DFT results

SrAg2S2 [P-3m1], (0001) surface, 6.9 Å film | hybrid DFT (HSE06) | mean distance to the nearest neighbour: 2.646 Å | distance between the film's outermost nuclei: 4.667 Å | shortest distance between two atoms: 2.546 Å
Ti2RuCoSi2(100) surface [Pmn2_1], film thickness 7.6 Å | DFT-PBEsol | surface energy: 2.7 J/m2
ScMoO2(11-20) surface [R-3m], film thickness 10.6 Å | DFT (r2SCAN) (remark: doubtful: the cells may differ in a second way, such as a distortion that only some of them made, so their differences needn't come from the stated change) | density of states within about 0.2 eV of the Fermi level: 0.361 states/eV per atom
Sr2Zn4AlGe3 [P-4m2], neutral Al-on-Zn antisite defect (Al_Zn) (site 1 of 3), 30-atom simulation cell | DFT (r2SCAN) | density of states within about 0.4 eV of the Fermi level: 0.202 states/eV per atom
Ca10Bi4O3 [I4/mmm], N-for-O substitution (N_O) (6-fold site), 1 of 6 replaced | DFT (r2SCAN) (remark: doubtful) | substitution energy: 2.2 eV
UAuSn(11-20) surface [P6_3/mmc], film thickness 10.0 Å | N12 | work function: 3.6 eV
Tl4SSe(010) surface [C2/m], film thickness 4.4 Å | hybrid DFT (HSE06) | electron affinity: 2.9 eV
PtNiSi2 [P2_1/m] | SevenNet-0 (machine-learned potential) | volume: 14 Å³/atom
La2Ni2Sn [P4/mbm] | HSE12 | density of states within about 0.4 eV of the Fermi level: 0.408 states/eV per atom
MgPd2 [Pnma], (001) surface, 8.1 Å film | hybrid DFT (HSE06) (remark: doubtful: it includes the strain energy of another functional's geometry) | surface energy: 1.4 J/m2
Nb2BAs [P63/mmc], (11-20) surface, 6.7 Å film | DFT (r2SCAN) | surface energy: 2.7 J/m2
LiH3S2 [C2/m] | PBEsol+D3 (remark: doubtful: it includes the strain energy of another functional's geometry) | formation energy: -0.6 eV/atom
InAl5As5Sb [Cm], neutral In interstitial (In_i), 36-atom simulation cell, with respect to the elemental phases | hybrid DFT (HSE06) (remark: doubtful: it includes the strain energy of another functional's geometry) | formation energy: 3.4 eV
Ti3Pd4In2(10-10) surface [P-3m1], film thickness 7.7 Å | LDA+SOC | density of states within about 0.2 eV of the Fermi level: 0.962 states/eV per atom | largest spin moment on one atom: 0.484 μB | largest orbital moment on one atom, in size: 0.009 μB
layered perovskite Sr2RuO4 [I4/mmm] | DFT (r2SCAN) | volume: 14 Å³/atom [lab value: volume = 13.60 Å³/atom (diffraction)]
TiV5(110) surface [C2/m], film thickness 7.3 Å | HSEsol | work function: 3.9 eV